Computed values

Q: What does PET-OMat-S (machine-learned potential) give for LaCuAl4Ge2 [R-3m]?
A: The atomic volume is 20.1 Å3/atom.

Q: What does EAM (force field) give for Ti3Co4Cu [R-3m]?
A: The atomic volume is 13.5 Å3/atom.

Q: What does SevenNet-l3i5 (machine-learned potential) give for NaHCl2 [Pnnm] (+3% uniaxial strain along [010])?
A: The atomic volume is 21.6 Å3/atom.

Task: estimate the HSE result for LiCdInSe3 [Cm] (+1% (010) biaxial strain).
Answer: atomic volume 27.5 Å3/atom

Q: What does r2SCAN+D3(BJ) give for C22H12N2O2S [P-1] (pressure: 1 GPa)?
A: The atomic volume is 9.2 Å3/atom.
Measurements on C22H12N2O2S (P-1) at ambient pressure find a volume of 10.21 Å³/atom (173 K, diffraction).

Q: What does GGA-PBEsol give for Cd3In2Al [Cmmm]?
A: The atomic volume is 22.6 Å3/atom.

Task: estimate the r²SCAN result for HfTa2W8 [C2/m].
Answer: atomic volume 16.6 Å3/atom

Task: estimate the HSE06+D3(BJ) result for TaS2 [R-3m].
Answer: atomic volume 18.2 Å3/atom
When TaS2 (Fmm2) is measured, the volume is 35.06 Å³/atom (diffraction).

Q: What does rigid-ion Morse (force field) give for tetragonal SrTiO3 [I4/mcm] (-3% biaxial strain in the (001) plane) (remark: doubtful)?
A: The atomic volume is 11.7 Å3/atom.
In the lab, unstrained SrTiO3 (I4/mcm) shows a volume of 11.84 Å³/atom (diffraction).

Q: What does rev-vdW-DF2 give for W2Sn3S2Se8 [P3m1]?
A: The atomic volume is 23.3 Å3/atom.

Task: estimate the GGA-PBEsol result for Cd3GeS3Te [Amm2].
Answer: atomic volume 25.3 Å3/atom

Q: What does GFN1-xTB (tight binding) give for ordered AlP0.5As0.5 [R3m] (-2.4% (10-10) biaxial strain)?
A: The atomic volume is 20.8 Å3/atom.

Task: estimate the SevenNet-0 (machine-learned potential) result for FeIr8 [I4/mmm] (+2% (001) biaxial strain).
Answer: atomic volume 14.3 Å3/atom

Task: estimate the SevenNet-0 (machine-learned potential) result for BaSbH [P1] (-3% (010) biaxial strain).
Answer: atomic volume 28.8 Å3/atom

Q: What does HSE give for TiCu2Al5 [I4/mmm]?
A: The atomic volume is 14.4 Å3/atom.

Q: What does HISS give for MnFe5In4 [P4/mmm] (remark: doubtful: the cell isn't fully relaxed)?
A: The atomic volume is 17.5 Å3/atom.